DFT results

## Hf5MnFe4 (P4/mmm, #123)
DFT-r2SCAN results
atomic volume: 16 Å³ per atom

## Sr2Ca6Pd (Fm-3m, #225)
DFT-r2SCAN results
atomic volume: 42 Å³ per atom

## C9H11IO3 (P-1, #2)
r2SCAN+rVV10 results
atomic volume: 10 Å³ per atom
experimental value: volume = 10.49 Å³/atom (295 K, diffraction)

## PbPaVO5 (C2/c)
DFT-r2SCAN results
atomic volume: 16 Å³ per atom

## Mg3MnIr2 (Fd-3m)
DFT-r2SCAN results
atomic volume: 17 Å³ per atom

## Y (R-3m, #166)
DFT-r2SCAN results
atomic volume: 34 Å³ per atom
experimental value: Y (P63/mmc): volume = 33.01 Å³/atom (diffraction)

## Y2Pd5Cu2Zn (P4/mbm)
DFT-r2SCAN results
atomic volume: 17 Å³ per atom

## HfAgIn2 (P4/mmm, #123)
DFT-r2SCAN results
atomic volume: 20 Å³ per atom

## Rh4GeAs3 (Pm, #6)
DFT-r2SCAN results
atomic volume: 15 Å³ per atom

## NaAgZn2Cl6 (C2/c)
r2SCAN+rVV10 results
atomic volume: 24 Å³ per atom

## La2MgPd4Si3 (P-4m2, #115)
DFT-r2SCAN results
atomic volume: 19 Å³ per atom

## TiTaMo2 (P4/mmm, #123)
DFT-r2SCAN results
atomic volume: 16 Å³ per atom

## LuPu2O4 (Fd-3m, #227)
r2SCAN+U results
atomic volume: 17 Å³ per atom

## NaGd2WO6 (C2/m, #12)
r2SCAN+U results
atomic volume: 13 Å³ per atom

## MoPd12In3 (P4/mmm, #123)
DFT-r2SCAN results
atomic volume: 16 Å³ per atom

## C13H13BrO3 (Cc)
r2SCAN+rVV10 results
atomic volume: 9 Å³ per atom

## K2Ag2PuS4 (C2/m, #12)
DFT-r2SCAN results
atomic volume: 24 Å³ per atom

## CuPd2F6 (C2/c)
r2SCAN+U+rVV10 results
atomic volume: 13 Å³ per atom

## Pd6PtBi (P4/mmm, #123)
DFT-r2SCAN results
atomic volume: 16 Å³ per atom

## LiFe(AsO4)(CO3) (P1, #1)
r2SCAN+U results
atomic volume: 13 Å³ per atom

## LaAu3Bi (Cmcm, #63)
DFT-r2SCAN results
atomic volume: 24 Å³ per atom

## BaSb (P-6m2, #187)
r2SCAN+rVV10 results
atomic volume: 43 Å³ per atom

## Pb2IrF8 (C2/m, #12)
DFT-r2SCAN results
atomic volume: 16 Å³ per atom

## Pd9In2Ga (P4/mmm, #123)
DFT-r2SCAN results
atomic volume: 16 Å³ per atom

## Ba7Sr5Mo4N16 (P21)
DFT-r2SCAN results
atomic volume: 20 Å³ per atom

## FePdPt2 (P4/mmm, #123)
DFT-r2SCAN results
atomic volume: 15 Å³ per atom

## YScAu4Zn2 (R-3m)
DFT-r2SCAN results
atomic volume: 19 Å³ per atom

## LaFe2Al (R3m, #160)
DFT-r2SCAN results
atomic volume: 21 Å³ per atom

## Ni3Pt4Al2 (C2/m, #12)
DFT-r2SCAN results
atomic volume: 13 Å³ per atom

## MgNpBr6 (C2/m, #12)
r2SCAN+rVV10 results
atomic volume: 31 Å³ per atom

## La2CdIn5 (I4/mmm, #139)
DFT-r2SCAN results
atomic volume: 27 Å³ per atom

## ScMn6Ga6 (Imm2, #44)
DFT-r2SCAN results
atomic volume: 15 Å³ per atom